Computed values

NaMnSi₂O₆ [#15] by DFT (r2SCAN) → rigidity modulus 70 GPa, tensile modulus 178 GPa
LiAgCdGeS₄ [#82] by DFT (r2SCAN) → crystallographic density D_x 4.03 g/cm³, energy relative to the most stable decomposition products -1 meV atom⁻¹, cohesive energy 3.38 eV atom⁻¹
Mn₂TaN₃ [#36] by DFT (r2SCAN) → largest atom-resolved magnetic moment 3.73 Bohr magnetons, magnetization 0.00 T, lowest energy among non-FM spin configurations, referenced to FM -263 meV per magnetic atom
Pt₂Si₃ [#62] by DFT (r2SCAN) → theoretical electronic band gap 0.00 eV
Gd₂Cr₃O₁₂ [#70] by DFT (r2SCAN) → crystallographic density D_x 4.52 g/cm³, energy relative to the most stable decomposition products 9 meV atom⁻¹, cohesive energy 5.55 eV atom⁻¹
AuIn₃O₆ (110) [#2] by DFT (r2SCAN) → energy of adsorption of CO at a metal or metalloid ion site -0.23 eV
KCuZrTeSe₂ [#11] by hybrid DFT (HSE06) → theoretical electronic band gap 0.33 eV
Pd₄Ge₃As₉ [#146] by DFT (r2SCAN) → average volume per atom 20.1 Å³ per atom
SrZn₁₃S₁₄ [#143] by r2SCANh → crystallographic density D_x 4.01 g/cm³, energy relative to the most stable decomposition products 47 meV atom⁻¹
Rb₃Li₃Fe₂F₁₂ [#230] by r2SCAN+U, with faces that a learned potential relaxed and DFT didn't → 5 nm particle formation energy from slabs optimized with a machine learning potential rather than DFT -2.879 eV atom⁻¹
Cr23C6-type Ni₂₃B₆ by DFT (r2SCAN) → formation energy -0.17 eV atom⁻¹
MoC [#105] by DFT (r2SCAN) → net magnetization 0.00 μB per atom
ScWC₂ (101̄0) [#194] by DFT (r2SCAN) → E_surf 2.07 J/m2
NdEuON [#123] by DFT (r2SCAN) (remark: 4f moments left out) → net magnetization 1.72 μB per atom
A15 Mo₃Os (221) [#223] by DFT (r2SCAN) → E_surf 3.29 J/m2
scheelite-type PbWO₄ by DFT (r2SCAN) (remark: without LO-TO splitting) → maximum zone-center phonon frequency (no LO-TO splitting) 918 cm⁻¹; vs experiment: highest zone-centre phonon 906 cm⁻¹ (scheelite, 300 K, Raman scattering)
PbTa₂S₄ [#155] by r2SCAN+rVV10 → formation energy -1.08 eV atom⁻¹
V₂In₂N [#166], no spin by DFT (r2SCAN) → crystallographic density D_x 7.30 g/cm³, cohesive energy 4.32 eV atom⁻¹, D(E_F) 0.616 per eV per atom
NiTeO₃ [#61] by r2SCAN+U → crystallographic density D_x 5.54 g/cm³, energy relative to the most stable decomposition products 55 meV atom⁻¹
RhHg₄ (110) [#229] by r2SCAN+rVV10 → E_surf 0.86 J/m2
In₂Si₄O₉ (0001) [#176] by DFT (r2SCAN) → E_surf 0.90 J/m2
YPd₄AgHg (010) [#65] by DFT (r2SCAN) → E_surf 0.50 J/m2
Hf16Ta2CdGa4C12Bi4 [P-3m1] by r2SCAN+rVV10 → average volume per atom 16.5 Å³ per atom
UCo3B2 [P6/mmm] by DFT (r2SCAN) → crystallographic density D_x 11.35 g/cm³, energy relative to the most stable decomposition products -46 meV atom⁻¹, cohesive energy 5.69 eV atom⁻¹, D(E_F) 0.40 per eV per atom
NbCoSi [#62] by DFT-PBEsol → formation energy -0.81 eV atom⁻¹
PdCd7P16 [P1] by r2SCANh → net magnetization 0.00 μB per atom
Fe₁₀Pd₁₇Al₃ (100) [#5], slab: large by BEEF-vdW, on RPBE's structures → E_ads(O) from BEEF-vdW 0.50 eV
MgBe₂(PO₄)₂ [#15] by PBE0 → theoretical electronic band gap 8.44 eV
TiMo₂Au [#131] by DFT (r2SCAN) → rigidity modulus 66 GPa, tensile modulus 181 GPa
Os₄ZnGa₆Si [#3] by DFT (r2SCAN) → clamped-ion permittivity ε_∞ computed with the r2SCAN functional 22.03
Be2Si2As3P [C2] by DFT (r2SCAN) → net magnetization 0.00 μB per atom
Bi₂₄O₃₇ [#1] by DFT (r2SCAN) → bulk modulus 41 GPa